First-principles data

Within DFT-r2SCAN, Th2Ag [I4/mmm] is found to have a cell volume per atom of 29 A^3/atom. Experimentally, Th2Ag (I4/mcm) has a volume of 28.06 Å³/atom (diffraction).
the Hf-Al compound Hf2Al3 [Fdd2] was studied in DFT-r2SCAN, where its cell volume per atom equals 18 A^3/atom.
Within DFT-HSE06, the rubidium potassium oxide RbKO2 [P-62m] is found to have a cell volume per atom of 20 A^3/atom.
the Rb-Zn-Bi compound RbZn2Bi2 [P4/nmm] was studied in r2SCAN+rVV10, where its cell volume per atom equals 28 A^3/atom.
the lanthanum aluminum germanide LaAlGe [P6_3/mmc] was studied in DFT-r2SCAN, where its cell volume per atom equals 24 A^3/atom. As measured, LaAlGe (I41md) has a volume of 23.23 Å³/atom (diffraction).
Li2Pd3H3 [I4/mmm] was studied in DFT-r2SCAN, where its cell volume per atom equals 10 A^3/atom.
the hafnium sulfide HfS2 [Fd-3m] was studied in DFT-r2SCAN, where its cell volume per atom equals 23 A^3/atom.
Within DFT-r2SCAN, Rb2BeSiO4 [Cmc2_1] is found to have a cell volume per atom of 15 A^3/atom.